Crystal  Space group  Case  Method  Result  observed
Gd2HfO5  Cmcm  -  PBE+U  length of lattice vector a 4.147 Å; b-axis length 11.46 Å; c lattice constant 10.99 Å  -
In4NAsSb2  #160  -  DFT-LDA  length of lattice vector a 4.193 Å; c lattice constant 42.58 Å; D_calc 6.083 g cm⁻³; average nearest-neighbor distance ⟨dNN⟩ 2.492 Å  -
Cd5ZnO6  #164  under an applied pressure of 10 GPa  r²SCAN  length of lattice vector a 3.218 Å; c lattice constant 15.91 Å; D_calc 8.416 g cm⁻³; average nearest-neighbor distance ⟨dNN⟩ 2.270 Å; distance from zinc to the closest atom in its first coordination shell 2.160 Å; maximum first-shell Zn–neighbour separation r_max 2.160 Å  -
HfNb2TiO8  #6  under an applied pressure of 8 GPa  r²SCAN  length of lattice vector a 4.763 Å; b-axis length 3.013 Å; c lattice constant 9.436 Å; D_calc 6.625 g cm⁻³; average nearest-neighbor distance ⟨dNN⟩ 1.975 Å  -
rutile-type IrO2  -  -  GGA-PBEsol  length of lattice vector a 4.485 Å; c lattice constant 3.165 Å; D_calc 11.70 g cm⁻³; average nearest-neighbor distance ⟨dNN⟩ 1.959 Å; distance from iridium to the closest atom in its first coordination shell 1.959 Å; maximum first-shell Ir–neighbour separation r_max 1.993 Å  a = 4.498, c = 3.154 Å (tetragonal), density 11.66 g/cm³ (tetragonal)
HfZrSe6  -  nanosheet  GGA-PBEsol  length of lattice vector a 3.707 Å; b-axis length 5.338 Å; average nearest-neighbor distance ⟨dNN⟩ 2.550 Å; separation of the outermost nuclei along the surface normal 6.137 Å; distance from zirconium to the closest atom in its first coordination shell 2.724 Å; maximum first-shell Zr–neighbour separation r_max 2.842 Å  -
Pt4SSe4Te3  #8  -  r2SCAN+D3(BJ)  length of lattice vector a 21.99 Å; b-axis length 3.830 Å; c lattice constant 6.607 Å; D_calc 9.439 g cm⁻³; average nearest-neighbor distance ⟨dNN⟩ 2.537 Å; lattice parameter β (conventional cell) 107.2 degrees  -
La2Ni3Ga9  #63  -  GGA-PBE  length of lattice vector a 13.10 Å; b-axis length 7.605 Å; c lattice constant 9.720 Å  -
TiWTaC3  #5  -  GGA-PBEsol  length of lattice vector a 5.333 Å; b-axis length 9.252 Å; c lattice constant 3.082 Å; D_calc 12.00 g cm⁻³; average nearest-neighbor distance ⟨dNN⟩ 2.164 Å  -
WMo3S2Te6  #44  uniaxial [100] strain of -0.75%  rev-vdW-DF2  length of lattice vector a 3.410 Å; b-axis length 27.73 Å; c lattice constant 5.963 Å; D_calc 7.664 g cm⁻³; average nearest-neighbor distance ⟨dNN⟩ 2.621 Å; distance from sulfur to the closest atom in its first coordination shell 2.429 Å  -
In5NP3As  Imm2  -  r²SCAN  length of lattice vector a 4.093 Å; b-axis length 4.093 Å; c lattice constant 28.47 Å; D_calc 5.264 g cm⁻³; average nearest-neighbor distance ⟨dNN⟩ 2.467 Å  -
PbBr2  #64  (001) plane strained biaxially by +0.5%  rev-vdW-DF2  length of lattice vector a 4.483 Å; b-axis length 7.579 Å; c lattice constant 12.92 Å; D_calc 5.553 g cm⁻³; average nearest-neighbor distance ⟨dNN⟩ 3.054 Å; distance from lead to the closest atom in its first coordination shell 3.054 Å  unstrained PbBr2 (Pnma): density 6.66 g/cm³
Sc5Al2N7  #12  -  r²SCAN  length of lattice vector a 9.861 Å; b-axis length 4.428 Å; c lattice constant 6.886 Å; D_calc 4.197 g cm⁻³; average nearest-neighbor distance ⟨dNN⟩ 2.113 Å; lattice parameter β (conventional cell) 97.45 degrees  -
Cs2InBiBrCl5  #107  uniaxial [001] strain of -1.5%  GGA-PBE  length of lattice vector a 8.132 Å; c lattice constant 11.65 Å; D_calc 3.651 g cm⁻³; average nearest-neighbor distance ⟨dNN⟩ 2.981 Å; distance from bismuth to the closest atom in its first coordination shell 2.730 Å; maximum first-shell Bi–neighbour separation r_max 2.874 Å  -
pyrochlore Mn2Sb2O7  -  -  PBE+U  length of lattice vector a 10.29 Å  a = 10.12 Å (X-ray powder diffraction)
MoO3  #63  under an applied pressure of 4 GPa  rev-vdW-DF2  length of lattice vector a 3.747 Å; b-axis length 13.35 Å; c lattice constant 3.744 Å; D_calc 5.105 g cm⁻³; average nearest-neighbor distance ⟨dNN⟩ 1.799 Å; distance from oxygen to the closest atom in its first coordination shell 1.679 Å  MoO3 (orthorhombic, Pnma) at ambient pressure: density 4.6 g/cm³
WN2  #194  uniaxial [0001] strain of +1.2%  GGA-PBE  length of lattice vector a 2.926 Å; c lattice constant 7.888 Å; D_calc 12.03 g cm⁻³; average nearest-neighbor distance ⟨dNN⟩ 1.648 Å; distance from tungsten to the closest atom in its first coordination shell 2.109 Å; maximum first-shell W–neighbour separation r_max 2.109 Å  unstrained WN2 (hexagonal): density 7700 kg/m³
Na4Ag2SbAs  Amm2  -  GGA-PBE  length of lattice vector a 5.750 Å; b-axis length 9.130 Å; c lattice constant 7.662 Å; D_calc 4.164 g cm⁻³; average nearest-neighbor distance ⟨dNN⟩ 2.867 Å  -
Bi2IBr  Cm  -  PBE+D3(BJ)  length of lattice vector a 14.14 Å; b-axis length 4.314 Å; c lattice constant 19.47 Å; D_calc 6.998 g cm⁻³; average nearest-neighbor distance ⟨dNN⟩ 3.015 Å; lattice parameter β (conventional cell) 93.57 degrees  -
Ta2NbN3  #189  (0001) plane strained biaxially by -1%  GGA-PBE  length of lattice vector a 5.062 Å; c lattice constant 5.804 Å; D_calc 12.81 g cm⁻³; average nearest-neighbor distance ⟨dNN⟩ 2.222 Å; distance from tantalum to the closest atom in its first coordination shell 2.218 Å; maximum first-shell Ta–neighbour separation r_max 2.228 Å  -
MgSn3O4  #38  -  rev-vdW-DF2  length of lattice vector a 3.894 Å; b-axis length 7.584 Å; c lattice constant 9.657 Å; D_calc 5.175 g cm⁻³; average nearest-neighbor distance ⟨dNN⟩ 2.113 Å  -
SnGe5Se6  #6  -  GGA-PBEsol  length of lattice vector a 4.029 Å; b-axis length 11.93 Å; c lattice constant 5.688 Å; D_calc 5.805 g cm⁻³; average nearest-neighbor distance ⟨dNN⟩ 2.668 Å; lattice parameter β (conventional cell) 91.77 degrees  -
Pr2Co7BP2  #191  -  GGA-PBE  length of lattice vector a 5.220 Å; c lattice constant 13.57 Å  -
sulvanite-type Cu3TaSe4  -  uniaxial [111] strain of +1.6%  r²SCAN  length of lattice vector a 5.681 Å; D_calc 6.227 g cm⁻³; average nearest-neighbor distance ⟨dNN⟩ 2.443 Å; distance from selenium to the closest atom in its first coordination shell 2.442 Å; maximum first-shell Se–neighbour separation r_max 2.464 Å; average lateral strain -0.420 %  unstrained Cu3TaSe4 (P-43m): a = 5.661 Å (single crystal, 298 K, single-crystal X-ray diffraction)